{"formula": "MnCo3Ga2(010) surface", "sg": "Cmmm", "case": "5.9 Å slab", "xc": "DFT (r2SCAN)", "calculated band gap [eV]": 0.00}
{"formula": "Co2AgAl3", "sg": "P4/mmm", "xc": "HISS", "calculated band gap [eV]": 0.00}
{"formula": "InGa3Se3S", "sg": "Pm", "case": "2D sheet, 2L", "xc": "SCAN+rVV10", "calculated band gap [eV]": 1.86}
{"formula": "Ba8ZnGa2(010) surface", "sg": "C2/m", "case": "8.6 Å slab", "xc": "DFT (r2SCAN)", "calculated band gap [eV]": 0.00}
{"formula": "Y8Ti", "sg": "I4/mmm", "xc": "hybrid DFT (HSE06)", "calculated band gap [eV]": 0.00}
{"formula": "TaMoRuCo4Rh", "sg": "Amm2", "xc": "DFT (r2SCAN)", "calculated band gap [eV]": 0.00}
{"formula": "La3NPBi", "sg": "P21/m", "case": "(010) surface, 6.5 Å film", "xc": "hybrid DFT (HSE06)", "calculated band gap [eV]": 0.15}
{"formula": "MgZr3Pt2PdIn2", "sg": "Amm2", "xc": "hybrid DFT (HSE06)", "calculated band gap [eV]": 0.00}
{"formula": "Mn7CrCo", "sg": "Fmm2", "xc": "hybrid DFT (HSE06)", "calculated band gap [eV]": 0.00}
{"formula": "TiRhAs(110) surface", "sg": "F-43m", "case": "6.2 Å slab", "xc": "N12-SX", "calculated band gap [eV]": 0.34}
{"formula": "PrRh2Si2", "sg": "I4/mmm", "xc": "HSE12s", "calculated band gap [eV]": 0.00, "measured": "band gap = 0 eV (ThCr2Si2-type body-centred tetragonal, metallic, no gap)"}
{"formula": "In3Al2P3As2", "sg": "Imm2", "case": "(100) surface, 8.2 Å film", "xc": "hybrid DFT (HSE06)", "calculated band gap [eV]": 1.77}
{"formula": "V3Ni2(110) surface", "sg": "I4/mmm", "case": "5.3 Å slab", "xc": "DFT (PBEsol)", "calculated band gap [eV]": 0.00}
{"formula": "Cd5SSe4", "sg": "I-4m2", "xc": "optB86b-vdW", "calculated band gap [eV]": 0.51}
{"formula": "HCdOF", "sg": "Pmn21", "xc": "HSE12s", "calculated band gap [eV]": 4.12}
{"formula": "Pt3Cu2", "sg": "R-3m", "case": "(0001) surface, 10.8 Å film", "xc": "r2SCAN+SOC", "calculated band gap [eV]": 0.00}
{"formula": "CsSnS3", "case": "film with its surfaces parallel to the (110) planes, thickness t ≈ 7 Å", "xc": "DFT (PBEsol)", "calculated band gap [eV]": 2.00}
{"formula": "In2GeSTe2(11-20) surface", "sg": "P3m1", "case": "8.3 Å slab", "xc": "optPBE-vdW", "calculated band gap [eV]": 0.00}
{"formula": "CdZnS2", "sg": "Cm", "case": "(010) surface, 3.9 Å film", "xc": "HISS", "calculated band gap [eV]": 3.85}
{"formula": "Y2Cu2O5(010) surface", "sg": "C2/m", "case": "3.9 Å slab", "xc": "HISS", "calculated band gap [eV]": 0.57}
{"formula": "InGa2TeSe2", "sg": "Cm", "case": "2D sheet, 2L", "xc": "vdW-DF-cx", "calculated band gap [eV]": 1.11}
{"formula": "Sc4CNO2(100) surface", "sg": "I4/mmm", "case": "11.2 Å slab", "xc": "DFT (r2SCAN)", "calculated band gap [eV]": 0.00}
{"formula": "cobalt(III) chloride", "sg": "P-31m", "case": "2D sheet, 4L", "xc": "HISS", "calculated band gap [eV]": 4.00}
{"formula": "LaMnFeSi2(100) surface", "sg": "I-4m2", "case": "7.9 Å slab", "xc": "MGGAC", "calculated band gap [eV]": 0.00}
{"formula": "KNCO", "sg": "R3m", "case": "(11-20) surface, 6.2 Å film", "xc": "hybrid DFT (HSE06)", "calculated band gap [eV]": 5.31}
{"formula": "NbNi2Zn3(101) surface", "sg": "P4/mmm", "case": "10.9 Å slab", "xc": "r2SCAN-L", "calculated band gap [eV]": 0.00}
{"formula": "Zr2N2S(11-20) surface", "sg": "P-3m1", "case": "7.2 Å slab", "xc": "HSE03", "calculated band gap [eV]": 1.59, "measured": "Zr2N2S (P63/mmc): optical gap = 2.9 eV (film, nanostructure, 99 nm, ellipsometry)"}
{"formula": "SrCuSeF(100) surface", "sg": "P4/nmm", "case": "8.0 Å slab", "xc": "DFT (r2SCAN)", "calculated band gap [eV]": 1.62, "measured": "SrCuSeF (P4/nmm): band gap = 2.8 eV (film, UV-vis-NIR optical transmission)"}
{"formula": "GaIn3N3As", "sg": "Pm", "xc": "hybrid DFT (HSE06)", "calculated band gap [eV]": 0.00}
{"formula": "Mo2RuCu", "sg": "P4mm", "xc": "hybrid DFT (HSE06)", "calculated band gap [eV]": 0.00}
{"formula": "HfTi11N16", "sg": "Pm", "xc": "hybrid DFT (HSE06)", "calculated band gap [eV]": 1.06}
{"formula": "Mg5Zn4Al4(101) surface", "sg": "I4/m", "case": "3.8 Å slab", "xc": "DFT (PBEsol)", "calculated band gap [eV]": 0.00}